First-principles data

| Compound | Symmetry | Case | Method | Remark | Result | lab value |
|---|---|---|---|---|---|---|
| monoclinic Cd4SSe2Te | Pm, #6 | (010) plane strained biaxially by +1.5% | Stillinger-Weber (force field) | - | average volume per atom 28.9 Å^3/atom | - |
| A15 V3As | Pm-3n, #223 | - | DFT (PBEsol) | - | theoretical energy gap 0.00 eV | band gap 0 eV (A15, a metal, no gap) |
| cubic NiSi2 (nickel silicide) | Fm-3m, #225 | under 3 GPa pressure | DFT (PBEsol) | - | lattice parameter a 5.359 Å; density 4.958 g/cm3; ⟨d_NN⟩ 2.320 Å; shortest bond length from Ni to its first coordination sphere 2.320 Å; d_max from Ni to its first coordination shell 2.320 Å; relative change in volume ΔV/V_0 -1.770 % | NiSi2 (cubic, Fm-3m) at ambient pressure: density 4.83 g/cm³ (298 K); NiSi2 (fluorite, Fm-3m) at ambient pressure: a = 5.395 Å |
| B2 NiGa | - | - | DFT-LDA | - | formation energy per atom -0.43 eV atom⁻¹ | formation enthalpy -89.7 kJ/mol, or -0.465 eV per atom (give or take 0.02, by high-temperature direct synthesis calorimetry) |
| 4H-Ge | - | under 8 GPa pressure | GFN1-xTB (tight binding) | - | theoretical energy gap 0.00 eV | - |
| trigonal HfZrTiO6 (hafnium zirconium titanium oxide) | P3m1, #156 | - | DFT (PBE) | - | lattice parameter a 3.566 Å; unit-cell edge length c 8.590 Å; density 7.261 g/cm3; ⟨d_NN⟩ 2.126 Å | - |
| chalcopyrite CuGaSe2 | - | (001) plane strained biaxially by +1.5% | r²SCAN+D4 | - | elastic strain energy 2.541 meV/atom; half-trace of the in-plane stress tensor (compression negative) 1.242 GPa | - |
| Ti3Ir3GeSi2 | P-6 | - | DFT (PBEsol) | - | lattice parameter a 6.329 Å; unit-cell edge length c 3.758 Å; density 10.81 g/cm3; ⟨d_NN⟩ 2.486 Å; shortest bond length from Si to its first coordination sphere 2.388 Å; d_max from Si to its first coordination shell 2.666 Å | - |
| cubic BaTe (barium telluride) | Fm-3m, #225 | in the EuTe lattice | HSEsol | - | theoretical minimum direct band gap 1.911 eV | - |
| WCSe | - | sheet | DFT (PBE) | - | density of electronic states g(E) within roughly 0.2 eV on either side of the Fermi level 0.306 states/eV per atom | - |
| thortveitite (Sc2Si2O7) | - | - | SCAN | - | electron band mass 1.94 m_e | - |
| rhombohedral CuAuTe2 (copper gold telluride) | R-3m, #166 | - | r²SCAN+D3(BJ)-ATM+SOC | - | density of electronic states g(E) within roughly 0.2 eV on either side of the Fermi level 0.465 states/eV per atom; mean Fermi speed 8.364 10⁵ m/s | - |
| tetragonal CdSnO2 (cadmium tin oxide) | P4mm, #99 | - | vdW-DF-cx | doubtful: it relaxed to a cell whose proportions differ from the given one's by over 8% | average volume per atom 16.4 Å^3/atom | - |
| hexagonal Ag-Al compound AgAl | P63/mmc, #194 | - | WC | - | density of electronic states g(E) within roughly 0.2 eV on either side of the Fermi level 0.309 states/eV per atom; mean Fermi speed 8.929 10⁵ m/s | - |
| rhombohedral PbSi4C5 | R3m, #160 | - | r2SCAN meta-GGA | - | electron band mass 0.43 m_e | - |
| Ge3Si3N8 | P-6 | - | AM05 | - | theoretical energy gap 3.15 eV | - |